Crystal  Symmetry  Functional  Atomic volume [Å^3/atom]  observed
CsPbI2Br  Pnma  MS2  45.3  CsPbI2Br (P21/m): volume 48.16 Å³/atom (295 K, diffraction)
vanadium trichloride  R-3, no. 148  hybrid DFT (HSE06)  27.6  volume 22.62 Å³/atom (diffraction)
beta-Ge3N4  P63/m  DFT (PBEsol)  12.4  -
Ce7Ni3  P63mc  rVV10  24.7  -
Ba2SmInTe5  Cmc21  hybrid DFT (HSE06)  37.3  volume 35.76 Å³/atom (153 K, diffraction)
MnP-type rhodium monogermanide  -  PET-OMat (a learned potential that was trained on PBE), at its own relaxed structure and not DFT's  15.5  volume 15.01 Å³/atom (diffraction)
rock-salt vanadium(III) nitride  Fm-3m, no. 225  DFT (r2SCAN)  8.9  volume 8.82 Å³/atom (293 K, diffraction)
hcp zinc metal  -  rev-vdW-DF2  15.2  volume 15.21 Å³/atom (diffraction)